DFT results

We ran GW (G₀W₀@PBEsol) on rhombohedral ScIn2AlN4 in R3m (-1% biaxial strain in the (0001) plane) and found that its calculated smallest direct gap is 2.541 eV.

When ceria (CeO2) is calculated with r2SCAN0+SOC, the calculated smallest direct gap is 4.651 eV. Experiment gives it a smallest direct gap of 3.27 eV (cubic fluorite, powder, UV-vis absorption).

When monoclinic KBr2 in C2/m is calculated with HSE06, the calculated smallest direct gap is 3.434 eV.

When tetragonal RbCsSe in P4/nmm is calculated with AM05, the calculated smallest direct gap is 1.716 eV.

When YGaV2O8 in I-4 (on the lattice of YScV2O8) is calculated with HSEsol, the calculated smallest direct gap is 3.176 eV.

When tetragonal Sr4Sb2O in I4mm (-1.2% biaxial strain in the (001) plane) is calculated with HSE06, the calculated smallest direct gap is 1.684 eV.

When 2H-CrS2 in P63/mmc is calculated with r2SCANh, the calculated smallest direct gap is 1.570 eV.

When tetragonal LuBiO2I2 in P4mm is calculated with DD-r2SCANH, the calculated smallest direct gap is 3.769 eV.